Q: What does LDA give for 2H-NbSe2 (P63/mmc)?
A: The D(E) averaged from about 0.2 eV below to about 0.2 eV above EF is 0.965 states/eV per atom.

Task: estimate the PBEsol result for Sr2IrO4 (I4/mmm, no. 139).
Answer: volume per atom 13.6 Å³/atom
In the lab, Sr2IrO4 (I41/acd) shows a volume of 13.89 Å³/atom (diffraction).